| Crystal | Space group | Case | measured | Theory | Result |
|---|---|---|---|---|---|
| NaS2O3 | C2 | - | - | HSE06 hybrid DFT | calculated direct gap E$_g$^dir 4.50 eV |
| Ac$_2$CoGaO$_6$ | Fm$\bar{3}$m | - | - | r2SCAN+U | E$_{form}$ -2.79 eV/atom |
| LiTh$_2$N$_3$ | Immm | - | - | r2SCAN+rVV10 | magnetic moment per atom 0.00 μB/atom |
| K2Mo4O13 | P6 | - | K2Mo4O13 (P-1): volume 14.75 Å³/atom (diffraction) | r2SCAN meta-GGA | V/N 14.7 Å3/atom |
| LiAlSnSe$_4$ | I$\bar{4}$ | - | - | at 0 K, r2SCAN | maximum r$_{ij}$^S 5.96 pm/V; largest product of refractive index cubed and clamped Pockels coefficient 78.7 pm/V; maximum clamped n³r/ε (ε along the applied field) 9.66 pm/V |
| CaVO$_2$N | P4mm | - | - | r2SCAN meta-GGA | E$_{form}$ -2.37 eV/atom |
| Rb$_2$Tl$_2$V$_2$O$_7$ | P$\bar{3}$m1 | - | - | r2SCAN meta-GGA | E$_{form}$ -2.19 eV/atom |
| Mg$_3$PtAu$_2$In$_3$ | P$\bar{6}$2m | - | - | DFT (PBE) | E$_{form}$ -0.46 eV/atom |
| Rb$_2$PtP$_2$ | Cmcm | temperature: 300 | - | Boltzmann equation in r2SCAN | average lattice thermal conductivity at 300 K (r2SCAN) 0.66 W/(m K) |
| La2Hf3O9 | Pmma | - | - | r2SCAN meta-GGA | V/N 14.3 Å3/atom |
| HgPb$_5$Bi$_2$ | I4/mmm | - | - | r2SCAN+rVV10 | D$_{calc}$ 11.42 g/cm^3; crystal binding energy relative to isolated atoms 2.62 eV/atom; density of states at the Fermi level 0.467 per eV per atom |
| NaSn$_2$As$_2$ | R$\bar{3}$m | - | - | linear response in PBEsol | electron-phonon coupling strength 0.72 |
| In$_3$AlSe$_6$ | Pm | - | - | r2SCAN+rVV10 | V/N 26.4 Å3/atom |
| Sn$_2$IF$_3$ | Cmcm | - | - | r2SCAN+rVV10 | D$_{calc}$ 5.30 g/cm^3; decomposition energy (negative if stable) -6 meV per atom; crystal binding energy relative to isolated atoms 3.82 eV/atom |
| Ni$_3$Ga$_4$Si$_3$ | Im$\bar{3}$m | - | - | a learned potential, at 300 K with vibrations, on a structure that the potential relaxed and DFT didn't | finite-temperature volume V at 300 K (MLIP, vibrations included) 14.21 Å3/atom |
| Ta$_3$Ru$_4$Rh$_2$B$_6$ | P1 | - | - | DFT (PBE) | D$_{calc}$ 11.82 g/cm^3; decomposition energy (negative if stable) 0 meV per atom; crystal binding energy relative to isolated atoms 7.23 eV/atom; density of states at the Fermi level 0.54 per eV per atom |
| K$_3$VO$_4$ | I$\bar{4}$2m | - | - | r2SCAN meta-GGA | energy separation between the highest and second-highest valence bands at the VBM k-point 0.17 eV; minimum energy separation to the next conduction band for states near the CBM 0.19 eV; smallest energy separation to the next band among states near the valence band maximum 0.00 eV |
| KTlCl4 | I41/a | - | - | r2SCAN+rVV10 | static dielectric constant ε$_0$ 8.4 |
| Li$_3$Sb(BO$_3$)$_2$ | P2$_1$/c | - | - | GW (G₀W₀@r2SCAN) | calculated band gap 4.53 eV |
| YAlC | Cmcm | - | - | r2SCAN meta-GGA | solar absorption efficiency of a flat surface 52 %; plasmonic quality factor −ε$_1$/ε$_2$ at 633 nm 0.00; optical reflectivity at a wavelength of 633 nm 42 %; visible light transmission (VLT) at 10 nm film thickness 30 %; polarised reflectance contrast ΔR at 633 nm 2 points; ratio of the second-largest to the largest principal plasma energy 0.85 |
| Tl$_3$MoO$_3$F$_3$ | R3 | - | - | r2SCAN meta-GGA | E$_{form}$ -2.00 eV/atom |
| CaAuBi | F-43m | temperature: 300, doping: 20 | - | r2SCAN meta-GGA | conductivity effective mass at an electron concentration of 10²⁰ cm⁻³ and 300 K 0.16 mₑ; n-type Fermi surface complexity factor N$_v$*K* at 10²⁰ cm⁻³ and 300 K 10.9; hole m*$_{cond}$ at p = 10²⁰ cm⁻³ and 300 K 0.31 mₑ; complexity factor N$_v$*K* at a hole doping level of 10²⁰ cm⁻³ and T = 300 K 1.0 |
| BaPd | Cmcm | - | - | r2SCAN meta-GGA | magnetic moment per atom 0.00 μB/atom |
| half-Heusler TiIrAs | - | - | - | r2SCAN meta-GGA | D$_{calc}$ 10.18 g/cm^3; decomposition energy (negative if stable) -85 meV per atom; crystal binding energy relative to isolated atoms 5.86 eV/atom |
| Be$_2$ZrF$_8$ | P$\bar{4}$2m | - | - | r2SCAN meta-GGA | magnetic moment per atom 0.00 μB/atom |
| YCoSn$_2$ | Cmcm | - | - | r2SCAN meta-GGA | magnetic moment per atom 0.00 μB/atom |
| Ba$_8$HfSn$_7$O$_{24}$ | P4/mmm | - | - | r2SCAN, averaged at 300 K | avg. m$_h$* 2.07 mₑ |
| KBa2In3Br8 | P1 | - | - | r2SCAN+rVV10 | calculated band gap 3.09 eV |
| CaIr$_2$In$_7$ | I4/mmm | - | - | r2SCAN, from the optical spectrum | ħω_p (Drude) 5.35 eV |
| LiNbO3-type ZnTiO3 | R3c | - | - | r2SCAN, for one domain at 0 K | unsigned longitudinal piezoelectric modulus d in the c direction 10.9 pC/N |
| KSc$_2$AsS$_2$ | P$\bar{3}$m1 | - | - | r2SCAN meta-GGA | calculated band gap 0.56 eV |
| Li$_2$AuAlP$_2$ | Ibam | - | - | r2SCAN+rVV10 | E$_{form}$ -0.55 eV/atom |